Calculated properties

We ran r²SCAN on perovskite potassium nickel trifluoride and found that its cohesion energy is 4.27 eV atom⁻¹.
When ordered In₀.₅Al₀.₅P (I4̄2d) is calculated with revPBE, the lattice parameter a is 5.764 Å and the lattice parameter c is 11.471 Å.
We ran r²SCAN on rock salt lead selenide and found that its effective isotropic shear modulus μ is 29.6 GPa, its isotropic Young's modulus is 74.5 GPa, its Poisson's ratio (polycrystalline average) is 0.260, its C11 is 128 GPa, its C12 is 13.4 GPa and its C13 is 13.4 GPa. Experiment gives it a shear modulus of 25.4 GPa, a Young's modulus of 66.9 GPa (clausthalite), a Poisson's ratio of 0.29 (300 K, ultrasonic pulse-echo), a C11 of 124 GPa (300 K) and a C12 of 19.3 GPa (300 K).
We ran B3LYP on yttrium chromate(V) (YCrO₄) (I4₁/amd) and found that its lattice parameter a is 7.167 Å and its lattice parameter c is 6.276 Å. When it is measured, a = 7.112, c = 6.251 Å (diffraction).